Calculated properties

With PET-OMAD-S (machine-learned potential), we obtain for the cesium palladium hydride Cs₂PdH₆ in Fm3̄m, no. 225 a modulus of rigidity (Hill average) of 5.55 GPa, an isotropic Young's modulus in the Voigt–Reuss–Hill (VRH) scheme of 14.54 GPa, an elastic constant C11 of 20.35 GPa, an elastic constant C12 of 9.05 GPa, an elastic constant C44 of 5.48 GPa and a Hill-averaged Poisson ratio of 0.311.
As measured, GeS (Pnma) has a band gap of 1.59 eV (single crystal, room-temperature absorption). Calculations on orthorhombic germanium monosulfide in Pnma, no. 62 with optB88-vdW yield a calculated energy gap of 1.35 eV.
Calculations on CdZn3Se2Te2 in Cm (+3.6% biaxial strain in the (001) plane, other dimensions held) with PET-MAD-S 1.6+D3(BJ) (machine-learned potential) (remark: without LO-TO splitting) yield a highest-frequency Γ mode without LO–TO splitting of 188 1/cm.
With r²SCAN, we obtain for MgGeN₂ (magnesium germanium nitride) in R3m, no. 160 (remark: doubtful) a hole eff. mass (directional harmonic avg.) of 0.561 m_e.
Calculations on Ga₂Al₂N₃As in Cmm2, no. 35 with r2SCAN+D4 yield an E_form of -0.68 eV/atom.
With HSE06, we obtain for intermetallic PtAu₂ in C2/m, no. 12 (-1.2% [100] uniaxial strain) a DOS within ~0.2 eV of EF of 0.336 states/eV per atom and a uniaxial stress (tension positive) of -0.469 GPa.
Calculations on Al₂SSe₂ in Cc, no. 9 (+2% biaxial strain parallel to (010), zero out-of-plane strain) with LDA yield a calculated minimum direct band gap of 2.425 eV.
Calculations on YScAu2Ge2 in P3m1 (+0.8% biaxial strain in the (0001) plane) with PET-OMat-S (machine-learned potential) yield a softest optical mode frequency at q = 0 (negative if unstable) of 61.80 1/cm.
Calculations on HgAlInSe4 in I-4 with PBEsol yield a hole eff. mass (directional harmonic avg.) of 0.230 m_e, a modulus of rigidity (Hill average) of 16.36 GPa, an isotropic Young's modulus in the Voigt–Reuss–Hill (VRH) scheme of 41.97 GPa, an elastic constant C11 of 46.21 GPa, an elastic constant C12 of 20.66 GPa and an elastic constant C13 of 27.87 GPa.
Calculations on Rb2TaNbO6 in Amm2 with SOGGA (remark: doubtful) yield a hole eff. mass (directional harmonic avg.) of 1.452 m_e.
With r²SCAN, we obtain for GdOH in P4/nmm, no. 129 a softest optical mode frequency at q = 0 (negative if unstable) of 107.3 1/cm.
With PET-MAD-S 1.6 (machine-learned potential), we obtain for Ga₄NSb₃ in Pmm2, no. 25 a mean atomic volume of 23.6 Å³ per atom.
Calculations on Ga₂AlPAs₂ in P3m1, no. 156 (8 GPa) with PBEsol yield a lattice parameter along the a axis of 3.845 angstrom, a unit-cell parameter c of 9.406 angstrom, a ρ_calc of 4.788 g/cm3, an average nearest-neighbor distance ⟨dNN⟩ of 2.339 angstrom, a shortest center-to-vertex distance in the P coordination polyhedron of 2.301 angstrom and a maximum distance from P to its first-shell neighbors of 2.328 angstrom.
Calculations on the magnesium lithium vanadium oxide MgLiVO₄ in Cmcm, no. 63 (5 GPa) with PBEsol (remark: without LO-TO splitting) yield a highest-frequency Γ mode without LO–TO splitting of 923 1/cm.
With PET-OMat-S (machine-learned potential), we obtain for intermetallic TiNiCuIn in F4̄3m, no. 216 a bulk modulus B0 of 132 GPa.
With HSE06, we obtain for intermetallic RuCu₂Al in F4̄3m, no. 216 a bulk modulus B0 of 176 GPa.
In the lab, CaCl2 (Pnnm) shows a volume of 28.09 Å³/atom (diffraction). Calculations on CaCl₂ (calcium chloride) in R3̄m, no. 166 with rVV10 yield a mean atomic volume of 27.4 Å³ per atom.
With optB88-vdW, we obtain for intermetallic CaPdZnGa₂ in I4̄m2, no. 119 (remark: doubtful: it includes the strain energy of another functional's geometry) an E_form of -0.52 eV/atom.
Calculations on intermetallic PtNiAl₂ in I4̄m2, no. 119 with PBEsol yield a softest optical mode frequency at q = 0 (negative if unstable) of 142.4 1/cm, a basal-plane ρe-ph at 300 K of 8.963 μΩ cm, a phonon-limited electrical resistivity ρc at 300 K of 17.07 μΩ cm, a total EPC strength λ of 0.302 and an average distance an electron travels between collisions at 300 K of 15.49 nm.
With HSE06, we obtain for the vanadium indium nitride V₂InN in P6₃/mmc, no. 194 a DOS within ~0.2 eV of EF of 0.528 states/eV per atom.
With LDA, we obtain for Li2KInCl6 in R-3 (remark: doubtful: it includes the strain energy of another functional's geometry) an E_form of -1.77 eV/atom.
With HSEsol, we obtain for CsBC in P63/mmc a calculated minimum direct band gap of 0.694 eV.
Calculations on the lanthanum gold sulfide LaAuS₂ in P2₁/m, no. 11 with HSEsol yield a calculated minimum direct band gap of 2.205 eV.
Calculations on the rubidium vanadium fluoride Rb₂VF₄ in I4/mmm, no. 139 (ε_biax = -0.5% in the (001) plane) with HSE06 yield a highest Γ-point phonon frequency of the simulation cell of 503.0 1/cm, a highest spin magnetic moment among all atomic sites of 2.438 μ_B, an energy relative to the unstrained structure of 0.309 meV atom⁻¹ and a mean in-plane stress σ∥ (positive = tensile) of -0.568 GPa.